1. trigonal CdSr2O3 [P-3m1, #164]: EV93 theoretical smallest direct gap 2.813 eV
2. Ca2SrWO6 [C2/m]: DFT-HSE06 lowest optical phonon at the zone centre (negative if imaginary) 37.16 cm⁻¹
3. hexagonal SnAu4Lu [P6/mmm, #191]: HSEsol (remark: doubtful: the k-mesh, or the interpolation on it, may be too coarse) density of states within about 0.2 eV of the Fermi level 0.320 states/eV per atom
4. trigonal MoNbCSn [P-3m1, #164]: OFR2 density of states within about 0.2 eV of the Fermi level 0.577 states/eV per atom
5. orthorhombic TaBa2CsO5 [Immm, #71]: DFT-r2SCAN density 6.776 g/cm³, mean distance to the nearest neighbour 2.291 Å, lattice constant a 4.093 Å, lattice constant b 6.687 Å, lattice constant c 11.97 Å, mean distance from the Cs site to its 10 nearest neighbours 3.237 Å
6. rhombohedral Sb2Se2Te [R-3m, #166], under +4.5% shear between [11-20] and [0001]: r²SCAN+D3(BJ) lowest optical phonon at the zone centre (negative if imaginary) 46.25 cm⁻¹
7. ZrVAs2 [P63mc]: DFT-PBEsol (remark: not the ground state) elastic constant C13 94.19 GPa, elastic constant C33 203.4 GPa, elastic constant C44 120.6 GPa, largest spin moment on one atom 0.891 μB, Poisson's ratio (Hill average) 0.370
8. rhombohedral Zn2ScSbO6 [R3, #146]: MACE-MPA-0 (machine-learned potential) shear modulus (Hill average) 72.25 GPa, Young's modulus (Hill average) 188.2 GPa, elastic constant C11 276.0 GPa, elastic constant C12 123.4 GPa, elastic constant C13 101.5 GPa, elastic constant C33 233.0 GPa
9. orthorhombic ordered Cs0.5Rb0.5S [Imm2, #44]: DFT-PBEsol lowest optical phonon at the zone centre (negative if imaginary) 57.47 cm⁻¹, mean electronic relative permittivity 3.096, long-wavelength refractive index (mean over directions) 1.759
10. NiCo2Si3 [P4/mmm]: DFT (LDA) volume 10 Å³ per atom
11. trigonal NbTaSrCaBa2O9 [P3m1, #156]: r²SCAN+D3(BJ) volume 15 Å³ per atom
12. hexagonal CuPd3 [P63/mmc, #194]: SOGGA density of states within about 0.2 eV of the Fermi level 1.068 states/eV per atom, shear modulus (Hill average) 56.31 GPa, Young's modulus (Hill average) 154.6 GPa, elastic constant C11 298.7 GPa, elastic constant C12 177.5 GPa, elastic constant C13 138.0 GPa
13. B2 FeV: DFT-r2SCAN (remark: doubtful) volume 13 Å³ per atom; vs experiment: volume 12.32 Å³/atom (diffraction)
14. RbKCd2Cl4Br2 [I4/mmm]: PET-MAD-S 1.6 (machine-learned potential) formation energy -1.7 eV per atom
15. hexagonal PtIrLa [P-6m2, #187]: GAM elastic Debye temperature 194.6 K
16. WRu [Cmmm]: DFT-PBEsol density of states within about 0.2 eV of the Fermi level 0.486 states/eV per atom, mean Fermi velocity 4.723 10⁵ m/s, Drude plasma energy (mean over directions) 4.893 eV, resistivity times mean free path, ρλ (mean over directions) 11.79 10⁻¹⁶ Ω m²